LaN (F-43m) / r²SCANh / V/N: 21.9 Å3/atom [experiment: LaN (Fm-3m): volume = 18.50 Å³/atom (diffraction)]
TlSiS<sub>3</sub> (P-31m) / r²SCAN+D4 / V/N: 22.8 Å3/atom
Cu2PdZn3 (P4/mmm) / HSE06 hybrid DFT / V/N: 13.5 Å3/atom
SnAg<sub>5</sub> (R32) / DFT-LDA / lowest Γ-point phonon frequency excluding acoustic modes (imaginary reported as negative): 73.05 1/cm
SnAgCuBeTe<sub>4</sub> (I-4) / r2SCAN meta-GGA / V/N: 28.6 Å3/atom
NiCu2 (I4/mmm), -0.8% uniaxial strain along [110] / MEAM (force field) / V/N: 11.5 Å3/atom
Ru3Ni (P-6m2) / PBEsol+DMFT / maximum long-time d-shell magnetic moment in the paramagnetic phase: 0.158 μ_B / largest equal-time local magnetic moment of any d shell: 1.582 μ_B / quasiparticle mass enhancement: 1.367
CsRbBr2F2 (I4mm) / GGA-PBEsol / calculated electronic band gap: 2.42 eV
La4Pd3PtBi4 (P-43m) / GGA-PBEsol / polycrystalline longitudinal sound velocity: 3.634 km/s / polycrystalline transverse sound velocity: 1.918 km/s / Debye temperature from elastic constants: 213.4 K
Ni<sub>2</sub>PdRu (P4/mmm), with the lattice vectors of MnPdNi<sub>2</sub> / r²SCAN-L (remark: doubtful: the cells may be in different spin or electronic states, so their differences needn't come from the stated change) / near-Fermi-level density of states (DOS, window half-width ≈ 0.2 eV): 1.365 states/eV per atom / ⟨v<sub>F</sub>⟩: 2.492 10⁵ m/s
NiFe<sub>2</sub>W (P4/mmm), at a pressure of 5 GPa / PET-OMat-S (machine-learned potential) / V/N: 11.5 Å3/atom
Pt<sub>4</sub>ScY<sub>3</sub> (P4/mmm) / DFT-LDA (remark: doubtful: it includes the strain energy of another functional's geometry) / formation enthalpy: -1.17 eV per atom
Mo<sub>2</sub>Ti<sub>2</sub>S<sub>5</sub>Se<sub>3</sub> (P3m1) / DFT-LDA / calculated electronic band gap: 0.00 eV
FeGe<sub>2</sub> (P4<sub>2</sub>/mnm) / GGA-PBEsol / bulk modulus B: 131 GPa
MgCaSrP<sub>2</sub> (Cmc2<sub>1</sub>) / mBEEF / V/N: 25.2 Å3/atom
SnHgSTe (C2/m) / r²SCAN+SOC (remark: doubtful: it includes the strain energy of another functional's geometry) / formation enthalpy: -0.18 eV per atom
Ni<sub>3</sub>PdGe<sub>2</sub> (P4mm) / PET-OMat-S (machine-learned potential) / bulk modulus B: 162 GPa
MoNiAl2 (Fm-3m), +3% biaxial strain in the (001) plane / DFT-LDA / lowest Γ-point phonon frequency excluding acoustic modes (imaginary reported as negative): 162.2 1/cm
ZrYAs<sub>2</sub> (R-3m) / HSE06 hybrid DFT / calculated electronic band gap: 0.00 eV
ZrW<sub>2</sub>HfSi<sub>4</sub> (Pm) / r2SCAN meta-GGA / calculated density: 9.925 g/cm^3 / average nearest-neighbor distance: 2.564 angstrom / a-axis length: 4.964 angstrom / b-axis lattice constant: 4.047 angstrom / length of lattice vector c: 6.243 angstrom / ∠(a, c) of the conventional cell: 90.19 degrees
CuIrMo<sub>3</sub>Ti<sub>3</sub> (R3) / HSE12 / V/N: 14.9 Å3/atom
AgAuCu<sub>3</sub> (C2/c) / BEEF-vdW (remark: doubtful) / alloy formation enthalpy from the Immm parent compounds Au<sub>4</sub>Ag and Cu<sub>4</sub>Ag: -0.145 meV/atom
Ba4Hg (I4/m) / BEEF-vdW / near-Fermi-level density of states (DOS, window half-width ≈ 0.2 eV): 1.348 states/eV per atom
Zn<sub>2</sub>Mg<sub>4</sub>GeO<sub>8</sub> (I4/mmm) / GGA-PBEsol / V/N: 10.0 Å3/atom